Calculated properties

KSnAs (potassium tin arsenide) (P63mc, #186), biaxially strained by -1% in the (10-10) plane by GW (G₀W₀@PBEsol) => computed E_gap 0.51 eV [measured: unstrained KSnAs (P63mc): band gap 0.65 eV (powder, diffuse reflectance)]
C5MoSi3Ta (P3m1, #156) by HSE06 => computed E_gap 0.00 eV
BaPdO3 (barium palladium oxide) (P63mc, #186) by HSE06 => computed E_gap 3.48 eV
S2SbSnY4 (P2/m, #10), biaxially strained by -1.6% in the (010) plane by HSE06 => computed E_gap 0.00 eV
C6H4IN3 (Fdd2, #43) by TASK => computed E_gap 3.28 eV
S2Se4TiZr2 (P3m1, #156), biaxially strained by -1% in the (0001) plane by vdW-DF3-opt1 => computed E_gap 0.00 eV
Zr2TiGe6 (C222) by HSEsol => computed E_gap 0.00 eV
Ba3BiAs4 (barium bismuth arsenide) (Immm, #71), +1.5% axial strain in the [001] direction by r2SCAN+SOC => computed E_gap 0.00 eV